Computed values

With r²SCAN, we obtain for Ni2Sc2Sn in P4/mbm an E_f of -0.59 eV atom⁻¹. With VASP (PBE) and PyCCE, we obtain for NV⁻ in diamond with cap Ge+Ge at (+1, +1, 0)% strain, 0.57% ¹³C an isotropic part of the ¹³C hyperfine tensor at C1 of 89.8 MHz, a nuclear-spin quantum memories per color center of 0.176, a T2* (Ramsey) of 4.25 µs and a spin–spin relaxation time T_2 (Hahn echo) of 1.70 ms. When ScCu2In (Fm-3m) is measured, the volume is 16.09 Å³/atom (diffraction). With r²SCAN, we obtain for Heusler ScCu2In in Fm-3m a mean atomic volume of 16.1 A^3/atom. With r2SCAN+rVV10, we obtain for the (211) surface of Ca3SiO in Pm-3m a surface energy of 1.18 J/m^2.